DFT results

Crystal	Space group	Case	Functional	Remark	Calculated Eg^dir [eV]	expt.
In₂N₅Sc₃	#12	(100) face, 18.6 Å thick layer	DFT-PBEsol	-	0.255	-
MoNbReS₆	#8	-	r2SCAN+D3(BJ)-ATM	-	1.128	-
In₆SSe₅	#8	two-dimensional (2D) nanosheet, 1-layer-thick film	PBE0@PBE	-	3.089	-
AlAs₅Ga₃In	#8	(010) face, 8.3 Å thick layer	HSE06@PBE	-	1.702	-
B1 yttrium mononitride	-	-	DFT-PBE	-	0.600	smallest direct gap 1.45 eV (powder, optical absorption edge)
AlAs₃GaIn	#186	(10-10) face, 10.6 Å thick layer	HSE06@PBE	-	1.465	-
As₂BaSrZn	#156	(11-20) face, 8.7 Å thick layer	DFT-PBEsol	-	0.893	-
Ga2AlP3	P3m1	-	HSE06@PBE	-	2.952	-
GaAlSb2	Pmc21	(010) surface, 7.5 Å film	HSE06@PBE	-	1.425	-
AlGaN₂	-	thin (11-20)-oriented layer, about 8 Å thick, with yttrium in place of the outermost aluminum	GLLB-SC	-	3.726	-
AlGaAs2	P-4m2	-	HSE06@PBE	-	1.575	-
rock-salt tin monotelluride	-	-	revPBE	doubtful: the gap is so narrow that the bands may be crossed or inverted	0.034	band gap 0.3 eV (NaCl type)